We ran r2SCAN on tetragonal KAgH3 in I4/mmm, #139 and found that its crystal density is 3.678 g/cm³, its average nearest-neighbor distance is 1.933 angstrom, its lattice constant a is 5.591 angstrom and its lattice constant c is 8.666 angstrom.
When monoclinic La3Ru2Sn3 in C2/m, #12 is calculated with PET-OMat-S (machine-learned potential), the VRH shear modulus G is 33.56 GPa, the Young's modulus (Voigt–Reuss–Hill average) is 86.15 GPa, the Poisson's ratio νH in the Hill approximation is 0.284, the aggregate compressional wave velocity VP is 3.802 km s⁻¹, the transverse acoustic velocity vT in polycrystalline form is 2.090 km s⁻¹ and the elastic-constant Debye temperature TD is 233.1 K.
We ran LDA on monoclinic Ba2Sc2O5 in C2/m, #12 and found that its calculated minimum direct energy gap is 3.810 eV.
We ran r2SCAN on rhombohedral Pd2NiGe4 in R-3m, #166 (same cell size and shape as Pd2NiSn4) and found that its average nearest-neighbor distance is 2.621 angstrom and its d_avg (Ge site to first-shell neighbours) is 2.800 angstrom.
When cubic CrAl in Fd-3m, #227 is calculated with r2SCAN+SOC, the calculated minimum direct energy gap is 1.182 eV.
When orthorhombic TiRu6Al in Pmm2, #25 is calculated with PET-OMat-S (machine-learned potential), the heat of formation is -0.16 eV atom⁻¹.
We ran r2SCAN on tetragonal ordered Mo3Sn0.5Ge0.5 in P4/mmm, #123 and found that its heat of formation is 0.20 eV atom⁻¹.
When orthorhombic HfCoGe in Pnma, #62 is calculated with MACE-MPA-0 (machine-learned potential), the cell volume per atom is 15.3 Å^3/atom.
When orthorhombic ordered Ru2Si0.5Ge0.5 in Pmn2_1, #31 is calculated with PBEsol, the DOS near EF (about ±0.4 eV) is 0.827 states/eV per atom.
When rhombohedral perovskite LaAlO3 (under +2.4% shear between [1-100] and [11-20]) is calculated with PBEsol, the calculated Eg is 3.64 eV. In the lab, unstrained LaAlO3 (R-3c) shows a band gap of 5.6 eV (single crystal, optical measurement).
When MnPSiO in Pmc21 is calculated with LDA, the calculated Eg is 0.00 eV.
We ran LDA on Mo2IrO6 in P-3m1 (remark: not the ground state) and found that its DOS near EF (about ±0.2 eV) is 0.434 states/eV per atom, its spin polarisation of the electronic states near the Fermi level is -48.51 % and its maximum atom-resolved spin moment is 1.568 Bohr magnetons.
We ran WC on tetragonal In4N2AsSb in P-4m2, #115 and found that its calculated Eg is 0.00 eV.
When tetragonal Ca2LiGa3Al4 in P-4m2, #115 (same cell size and shape as Ca2CuGa3Al4) is calculated with r2SCAN, the DOS near EF (about ±0.2 eV) is 0.215 states/eV per atom, the VRH shear modulus G is 46.04 GPa, the Young's modulus (Voigt–Reuss–Hill average) is 112.7 GPa, the elastic stiffness coefficient c11 is 118.7 GPa, the elastic stiffness coefficient c12 is 41.70 GPa and the elastic stiffness coefficient c13 is 36.66 GPa.
When cubic ZnPtSn in F-43m, #216 is calculated with AM05, the DOS near EF (about ±0.2 eV) is 0.382 states/eV per atom and the Fermi-surface average of vF is 10.83 10⁵ m/s.
We ran LDA on monoclinic Fe3Ir5 in P2/m, #10 and found that its calculated Eg is 0.00 eV.
When tetragonal TiPd4Ge3 in I4/mmm, #139 is calculated with PBEsol, the heat of formation is -0.44 eV atom⁻¹.
We ran HSE06+D3(BJ) on triclinic C3H3N3S3 in P-1, #2 (P = 1 GPa) and found that its calculated minimum direct energy gap is 3.067 eV.
We ran HSE06 on Chevrel-phase NpMo6Se8 in R-3, #148 ((0001) biaxial strain, ε∥ = +1.5%, ε⊥ = 0) and found that its net magnetic moment μ is 0.20 Bohr magnetons per atom.
We ran HLE16 on tetragonal CsCuBr3 in I4/mmm, #139 (uniaxial strain ε = +1.6% along [001]) and found that its calculated minimum direct energy gap is 0.342 eV.
We ran N12 on triclinic C12H12Cl4AgN2 in P-1, #2 (same cell size and shape as C12H12Cl4CuN2) (remark: doubtful: a missing or small moment may come from starting with too little spin, or none) and found that its DOS near EF (about ±0.4 eV) is 0.086 states/eV per atom.
We ran r2SCAN+D3(BJ) on monoclinic ordered Zn0.25Hg0.75P2 in C2/m, #12 ((100) in-plane biaxial strain of +0.75%) (remark: doubtful: a label or description may not fit the structure that was computed) and found that its lattice constant a is 9.479 angstrom, its lattice constant c is 7.862 angstrom, its crystal density is 6.287 g/cm³ and its strain perpendicular to the (100) plane is -0.471 %.
When cubic Cu3NbS4 in P-43m, #215 (same cell size and shape as Cu3VS4) is calculated with optB88-vdW, the hole effective mass (harmonic mean over directions) is 0.731 m₀.
We ran r2SCAN on orthorhombic VPSe in Immm, #71 ((001) in-plane biaxial strain of +0.75%) and found that its cell volume per atom is 15.7 Å^3/atom.
When MgZnO2 in C2/m (-3% biaxial strain in the (001) plane) is calculated with r2SCAN, the lattice constant a is 19.06 angstrom, the cell length b is 2.908 angstrom, the lattice constant c is 5.292 angstrom, the crystal density is 5.534 g/cm³, the average nearest-neighbor distance is 2.068 angstrom and the shortest Zn–X distance (X in the first shell) is 2.082 angstrom.
We ran HSE06 on monoclinic ordered La4BiTe2Se0.5S0.5 in C2/m, #12 and found that its DOS near EF (about ±0.4 eV) is 0.402 states/eV per atom.
When CaAgTeI in R-3m is calculated with rMS-RPBEl, the hole effective mass (harmonic mean over directions) is 0.549 m₀.
When tetragonal FePbGe in P4_2/mcm, #132 is calculated with r2SCAN, the cell volume per atom is 19.0 Å^3/atom.
When monoclinic HfW3N4 in C2/m, #12 is calculated with r2SCAN, the DOS near EF (about ±0.2 eV) is 0.368 states/eV per atom.
When MnTe in P63/mmc (-1% biaxial strain in the (0001) plane) is calculated with LDA, the net magnetic moment μ is 0.00 Bohr magnetons per atom.
We ran r2SCAN+D3(BJ) on laitakarite (Bi4Se3) (uniaxial strain ε = +2.4% along [0001]) and found that its mean strain normal to the load axis is -0.526 %.
We ran BEEF-vdW on monoclinic Pd6MnNiS8 in P2/m, #10 and found that its DOS near EF (about ±0.4 eV) is 0.295 states/eV per atom, its spin polarisation of the electronic states near the Fermi level is -20.39 % and its maximum atom-resolved spin moment is 3.725 Bohr magnetons.